Simulation summary

Within vdW-DF-cx+SOC, NbRh [Pm-3m] (on the lattice of MnRh) is found to have a near-Fermi-level density of states (DOS, window half-width ≈ 0.2 eV) of 1.507 states/eV per atom.
Within DFT (PBEsol), TiPd2In [Fm-3m] is found to have a near-Fermi-level density of states (DOS, window half-width ≈ 0.2 eV) of 0.829 states/eV per atom, a Fermi velocity averaged over the Fermi surface of 2.975 10⁵ m/s, a Hill shear modulus of 30.92 GPa, an E_VRH of 87.25 GPa, an elastic stiffness c11 of 173.4 GPa and an elastic stiffness c12 of 158.0 GPa.
V3HfCN3 [I4mm] (same cell size and shape as Ti3HfCN3) was studied in DFT (PBEsol), where its near-Fermi-level density of states (DOS, window half-width ≈ 0.2 eV) equals 0.809 states/eV per atom, its spin polarisation of the electronic states near the Fermi level equals 11.59 % and its maximum local spin moment equals 0.332 μB.
BeAg2SnTe4 [I-42m] (+2.25% shear strain between [100] and [001]) was studied in r2SCAN+D3(BJ)-ATM, where its near-Fermi-level density of states (DOS, window half-width ≈ 0.2 eV) equals 0.088 states/eV per atom, its strain-induced change in total energy equals 1.027 meV atom⁻¹ and its shear stress component equals 0.495 GPa.
Within HSE06 hybrid DFT, PtZnAg2 [P4mm] (same cell size and shape as PtAuAg2) is found to have a near-Fermi-level density of states (DOS, window half-width ≈ 0.2 eV) of 0.246 states/eV per atom and a Fermi velocity averaged over the Fermi surface of 11.92 10⁵ m/s.
Within optPBE-vdW, V5Si [Cmmm] is found to have a near-Fermi-level density of states (DOS, window half-width ≈ 0.2 eV) of 1.004 states/eV per atom.
TiHfW2N4 [Pmm2] was studied in DFT (PBEsol), where its near-Fermi-level density of states (DOS, window half-width ≈ 0.2 eV) equals 0.310 states/eV per atom, its spin polarisation of the electronic states near the Fermi level equals -10.91 %, its Hill shear modulus equals 220.3 GPa, its E_VRH equals 541.2 GPa, its maximum local spin moment equals 0.127 μB and its Poisson's ratio from the Hill-averaged bulk and shear moduli equals 0.228.
Within DFT (PBEsol), B20-type MnGe (under an applied pressure of 5 GPa) is found to have a near-Fermi-level density of states (DOS, window half-width ≈ 0.2 eV) of 0.818 states/eV per atom, a spin polarisation of the electronic states near the Fermi level of -26.04 % and a maximum local spin moment of 1.081 μB. Experimentally, MnGe (B20, P213) at ambient pressure has an ordered moment of 1.81 μB (for Mn, neutron powder diffraction).
IrNiSn4 [R-3m] was studied in BEEF-vdW, where its near-Fermi-level density of states (DOS, window half-width ≈ 0.2 eV) equals 0.439 states/eV per atom.
InAu2Al [P4/mmm] was studied in DFT (PBEsol), where its near-Fermi-level density of states (DOS, window half-width ≈ 0.2 eV) equals 0.376 states/eV per atom and its Fermi velocity averaged over the Fermi surface equals 10.34 10⁵ m/s.
Cu3SbS2Te2 [Cmm2] (same cell size and shape as Cu3VS2Te2) was studied in DFT-LDA, where its near-Fermi-level density of states (DOS, window half-width ≈ 0.2 eV) equals 0.248 states/eV per atom.
La3YBi4 [Cmmm] (+6.75% shear strain between [100] and [001]) was studied in HSE06 hybrid DFT, where its near-Fermi-level density of states (DOS, window half-width ≈ 0.2 eV) equals 0.085 states/eV per atom, its strain-induced change in total energy equals 28.40 meV atom⁻¹ and its shear stress component equals 3.870 GPa.
Ti2Te [P63/mmc] was studied in optB88-vdW, where its near-Fermi-level density of states (DOS, window half-width ≈ 0.2 eV) equals 0.821 states/eV per atom.
Within HSE06 hybrid DFT, TiAu4 [I4/m] (+2.4% biaxial strain in the (110) plane) (remark: doubtful: the average over energy may be far from the value at the Fermi level itself, and can even change the other way) is found to have a near-Fermi-level density of states (DOS, window half-width ≈ 0.2 eV) of 0.389 states/eV per atom.
MnPb2 [I4/mcm] ([110], [001] shear strain component = +1.5%) was studied in r2SCAN meta-GGA, where its near-Fermi-level density of states (DOS, window half-width ≈ 0.2 eV) equals 0.518 states/eV per atom, its maximum local spin moment equals 4.198 μB, its strain-induced change in total energy equals 0.315 meV atom⁻¹ and its shear stress component equals 0.284 GPa.
Within AM05, PtRhB2 [I-4m2] is found to have a near-Fermi-level density of states (DOS, window half-width ≈ 0.2 eV) of 0.470 states/eV per atom and a Fermi velocity averaged over the Fermi surface of 4.902 10⁵ m/s.
VCo3Al2 [P4/mmm] (on the lattice of ZrCo3Al2) was studied in DFT-LDA, where its near-Fermi-level density of states (DOS, window half-width ≈ 0.2 eV) equals 1.124 states/eV per atom, its spin polarisation of the electronic states near the Fermi level equals 6.53 % and its maximum local spin moment equals 0.283 μB.
Pt7Al [Fm-3m] (on the lattice of Ir7Al) was studied in OFR2 (remark: doubtful), where its near-Fermi-level density of states (DOS, window half-width ≈ 0.2 eV) equals 0.976 states/eV per atom.
Within HSE12s, Eu2Cu2In [Immm] is found to have a near-Fermi-level density of states (DOS, window half-width ≈ 0.2 eV) of 0.450 states/eV per atom, a spin polarisation of the electronic states near the Fermi level of -11.44 % and a maximum local spin moment of 7.042 μB.
Within r2SCAN+rVV10, L12 NbRh3 (ε_biax = -3% in the (110) plane) is found to have a near-Fermi-level density of states (DOS, window half-width ≈ 0.2 eV) of 0.509 states/eV per atom and a Fermi velocity averaged over the Fermi surface of 5.651 10⁵ m/s.
ScRhZn2 [I4/mmm] was studied in DFT-LDA, where its near-Fermi-level density of states (DOS, window half-width ≈ 0.2 eV) equals 0.309 states/eV per atom and its Fermi velocity averaged over the Fermi surface equals 6.897 10⁵ m/s.
Ti5V [P-62m] was studied in DFT (PBEsol), where its near-Fermi-level density of states (DOS, window half-width ≈ 0.2 eV) equals 1.506 states/eV per atom.
BaMgAu2Al2 [P-3m1] was studied in r2SCAN-L, where its near-Fermi-level density of states (DOS, window half-width ≈ 0.2 eV) equals 0.415 states/eV per atom.
BaCaAlAu2 [I-4m2] was studied in r2SCAN meta-GGA, where its near-Fermi-level density of states (DOS, window half-width ≈ 0.2 eV) equals 0.622 states/eV per atom, its ħω_p (directional average) equals 3.641 eV, its ħω_p,ab equals 3.958 eV, its bare c-axis plasma frequency ωp,c equals 2.908 eV, its direction-averaged ρλ equals 18.76 10⁻¹⁶ Ω m² and its bulk resistivity × MFP, basal plane equals 15.64 10⁻¹⁶ Ω m².